Q: What does GW (G₀W₀@PBE) give for antifluorite Rb2Se (Fm-3m) (+2.4% biaxial strain in the (001) plane)?
A: The calculated band-gap energy is 3.22 eV.

Q: What does PET-OMAD-S (machine-learned potential) give for trigonal HfAlCN (No. 156) (remark: without LO-TO splitting)?
A: The highest phonon wavenumber at q = 0 (without LO–TO splitting) is 668 1/cm.

Q: What does WC give for SiGe (P-6m2) (-2.4% biaxial strain in the (10-10) plane)?
A: The energy relative to the unstrained structure is 15.07 meV per atom and the mean in-plane stress σ_∥ (positive = tensile) is -4.763 GPa.

Q: What does r2SCAN give for tetragonal Mo3NbN4 (No. 123)?
A: The E_f is -0.35 eV/atom.

Task: estimate the optB88-vdW result for antifluorite disodium oxide (-3% uniaxial deformation along [001]).
Answer: energy relative to the unstrained structure 4.274 meV per atom and uniaxial stress σ (positive in tension) -3.113 GPa

Q: What does LDA give for NaCl (table salt) ((001) in-plane biaxial strain of -1.5%)?
A: The lowest zone-centre optic mode frequency (negative when imaginary) is 185.0 1/cm.

Q: What does r2SCAN give for hexagonal rhenium diboride?
A: The electron-phonon resistivity at 300 K is 6.1 μΩ cm.

Q: What does PBEsol give for orthorhombic WNbCSi (No. 25) (remark: without LO-TO splitting)?
A: The highest phonon wavenumber at q = 0 (without LO–TO splitting) is 659 1/cm.

Q: What does PBEsol give for TaRuAgAl (I-4m2)?
A: The mean atomic volume is 15.5 Å3/atom.

Q: What does r2SCAN give for Ru2CuAl (I-4m2) (remark: without LO-TO splitting)?
A: The highest phonon wavenumber at q = 0 (without LO–TO splitting) is 298 1/cm.

Task: estimate the PBEsol result for AlIn3P4 (P-43m).
Answer: E_f -0.29 eV/atom

Task: estimate the PET-OMAD-S (machine-learned potential) result for cubic LiHgP (No. 216).
Answer: isotropic shear modulus μ (Hill approximation) 31.07 GPa, Young's modulus (Voigt–Reuss–Hill average) 79.49 GPa, single-crystal elastic constant C11 92.57 GPa, single-crystal elastic constant C12 43.65 GPa, single-crystal elastic constant C44 36.47 GPa and Poisson's ratio (Hill) 0.279

Q: What does AM05 give for trigonal GaBNP (No. 156) ((0001) in-plane biaxial strain of +1.2%)?
A: The CBM effective mass is 0.24 mₑ.

Q: What does r2SCAN give for NiAs-type palladium monotelluride ((0001) in-plane biaxial strain of -1.5%)?
A: The product of resistivity and electron mean free path in the ab plane is 14.25 10⁻¹⁶ Ω m², the product of resistivity and electron mean free path along the c direction is 7.246 10⁻¹⁶ Ω m², the energy relative to the unstrained structure is 4.689 meV per atom and the mean in-plane stress σ_∥ (positive = tensile) is -2.281 GPa.

When unstrained CdTe (F-43m) is measured, the volume is 34.01 Å³/atom (diffraction).
Task: estimate the r2SCAN result for CdTe (cadmium(II) telluride) ((001) in-plane biaxial strain of +1.2%).
Answer: mean atomic volume 35.3 Å3/atom

Experiment gives SrSi (Cmcm) a volume of 27.64 Å³/atom (diffraction).
Task: estimate the PBE result for SrSi (Cmcm).
Answer: mean atomic volume 27.8 Å3/atom